At the PBEsol level, Na4H3F (space group Pm-3m) (+0.5% uniaxial strain along [110]) (remark: doubtful) shows a directional harmonic mean hole mass ⟨1/mh*⟩⁻¹ of 1.398 m0.

At the r2SCAN level, Ti2AlN (space group P63/mmc) shows a mean density of states in a window of roughly ±0.2 eV centred on EF of 0.448 states/eV per atom.

According to PBE, As2GaHgZn (space group P2/m) has a mean bond length between the Hg site and its 8 nearest neighbours of 3.302 Å.

According to SevenNet-l3i5 (machine-learned potential), AuBiBr6Cs2 (space group P4/mmm) has an isotropic shear modulus μ (Hill approximation) of 6.71 GPa, an E_Hill of 18.00 GPa, an elastic stiffness constant C11 of 47.84 GPa, an elastic stiffness constant C12 of 13.93 GPa, an elastic stiffness constant C13 of 13.24 GPa and an elastic stiffness constant C33 of 16.98 GPa.

According to rigid-ion Morse (force field), cubic tin(IV) oxide (space group Pa-3) (remark: without LO-TO splitting) has an ω_max(Γ) of 774 cm-1. In experiments on SnO2 (rutile, P42/mnm), the highest zone-centre phonon is 777 cm⁻¹ (single crystal, B2g mode).

According to PBE, ordered Co2Ge0.5Si0.5 (space group P-6m2) (on the lattice of Pd4GeSi) has a mean nearest-neighbor separation of 2.437 Å and a mean radius of the first coordination shell around the cobalt site of 2.777 Å.

At the PBE level, Al2NP (space group P3m1) shows a ΔHf of -0.69 eV atom⁻¹.

At the PET-OMat-S (machine-learned potential) level, HfMo2N2W (space group P4mm) shows an elastic stiffness constant C44 of 121.7 GPa, a νH of 0.288, a polycrystalline longitudinal sound velocity of 5.986 km s⁻¹, a polycrystalline transverse sound velocity of 3.267 km s⁻¹ and an elastic-constant Debye temperature TD of 465.8 K.

According to PBEsol+D3, 4H-SiC (space group P63mc) (-3% biaxial strain in the (0001) plane) has an average electron effective mass of 0.34 m0. Measurements on unstrained SiC (4H, P63mc) find an electron mass of 0.36 m_e (300 K).

According to SevenNet-l3i5 (machine-learned potential), Al3AsPSb (space group P3m1) has an isotropic shear modulus μ (Hill approximation) of 28.31 GPa, an E_Hill of 73.43 GPa, an elastic stiffness constant C11 of 102.0 GPa, an elastic stiffness constant C12 of 39.56 GPa, an elastic stiffness constant C13 of 38.62 GPa and an elastic stiffness constant C33 of 104.6 GPa.

At the PBEsol level, Co2Li3O6V (space group C2/m) shows an a of 14.70 Å, a cell parameter along the b axis of 2.832 Å, a cell parameter along the c axis of 4.980 Å, a density ρ of 4.844 g/cm3, a mean nearest-neighbor separation of 1.962 Å and a lattice parameter β (conventional cell) of 109.2 °.

At the MACE-MPA-0 (machine-learned potential) level, ordered Sn0.25Ge0.5Si0.25O2 (space group P3) (remark: without LO-TO splitting) shows an ω_max(Γ) of 1064 cm-1.

According to PBE, ordered Hg0.5Cd0.5Se (space group P3m1) has a density ρ of 6.437 g/cm3, a mean nearest-neighbor separation of 2.698 Å, an a of 4.413 Å, a cell parameter along the c axis of 7.205 Å and a mean bond length between the Hg site and its 4 nearest neighbours of 2.710 Å.

According to PBEsol, FeKSe2 (space group C2/c) (-1.5% biaxial strain in the (001) plane) has a first-shell Se bond distance (max.) of 2.314 Å and a lattice strain perpendicular to the (001) planes of 0.457 %.

According to PBEsol, thorium monosilicide (ThSi) (space group P6_3/mmc) (started as NiAs type) has a bulk modulus B of 78 GPa.

According to BLYP, ordered W0.25Mo0.75 (space group P2/m) (+3% biaxial strain in the (001) plane) has a mean density of states in a window of roughly ±0.2 eV centred on EF of 0.626 states/eV per atom.

At the rVV10 level, ordered W0.25Mo0.75Te2 (space group Pmm2) shows an a of 3.599 Å, a cell parameter along the b axis of 14.23 Å, a cell parameter along the c axis of 6.233 Å, a density ρ of 7.763 g/cm3 and a mean nearest-neighbor separation of 2.765 Å.

At the r2SCAN level, PbSnTe2 (space group Pmma) (+1% biaxial strain in the (001) plane) (remark: doubtful) shows a mean density of states in a window of roughly ±0.2 eV centred on EF of 0.062 states/eV per atom.

At the LAK level, CoNiRuSi6 (space group Imm2) shows a mean density of states in a window of roughly ±0.2 eV centred on EF of 0.316 states/eV per atom.

At the PBE level, rhombohedral elemental bismuth (space group R-3m) shows an average volume per atom of 36.8 Å³ per atom. When it is measured, the volume is 35.38 Å³/atom (diffraction).

According to SevenNet-0+D3(BJ) (machine-learned potential), ordered K0.5Li0.5TaO3 (space group R3) has a ΔHf of -2.72 eV atom⁻¹.

According to PET-MAD-S 1.6 (machine-learned potential), Sr2TlAsI2 (space group P-6m2) (+0.75% biaxial strain in the (0001) plane) has a lowest zone-centre optic mode frequency (negative when imaginary) of 33.24 cm-1.

At the PET-MAD-S 1.6 (machine-learned potential) level, Co4Hf4Si7 (space group I4/mmm) (-2% biaxial strain in the (001) plane) shows an energy relative to the unstrained structure of 14.26 meV atom⁻¹ and a mean in-plane stress σ∥ (positive = tensile) of -8.751 GPa.

According to PET-OMAD-S (machine-learned potential), ordered Ga0.5Al0.5P0.5Sb0.5 (space group R3m) has an elastic stiffness constant C44 of 28.56 GPa.